Calculated properties

compound & space group & system & theory & remark & result & measured \\
\hline
RaAs2O6 & P-31m & +0.8% uniaxial strain along [1-100] & GGA-PBEsol & doubtful & hole mass (harmonic mean over directions) 2.128 m_e & - \\
molybdenum selenide (MoSe$_2$) & P$\bar{6}$m2 & external pressure of 2 GPa & r2SCAN+D3(BJ) & - & hole mass (harmonic mean over directions) 0.927 m_e & MoSe2 (P63/mmc): hole mass = 0.6 m_e (monolayer, 80 K, micro-ARPES) \\
Mg$_2$GeO$_4$ & C2/m & - & TPSS & doubtful & hole mass (harmonic mean over directions) 3.447 m_e & - \\
gallium bismuth tantalum oxide (GaBiTa$_2$O$_8$) & Cm & using the InGaTa$_2$O$_8$ cell parameters & GGA-PBEsol & - & hole mass (harmonic mean over directions) 3.134 m_e & - \\
magnesium zirconium telluride (MgZrTe$_2$) & P6$_3$/mmc & - & TM & doubtful: the gap is so narrow that the bands may be inverted & hole mass (harmonic mean over directions) 0.688 m_e & - \\
C$_4$H$_{12}$Cl$_2$CoN$_{20}$ & P4nc & external pressure of 16 GPa & HSE & doubtful & hole mass (harmonic mean over directions) 0.921 m_e & - \\
AsNO & Cc & - & r²SCAN & doubtful & hole mass (harmonic mean over directions) 2.211 m_e & - \\
Mg5ZnSe3Te3 & P3m1 & +0.75% biaxial strain in the (11-20) plane & r²SCAN & - & hole mass (harmonic mean over directions) 0.407 m_e; energy relative to the unstrained cell 0.712 meV/atom; mean in-plane stress, positive in tension 0.546 GPa & - \\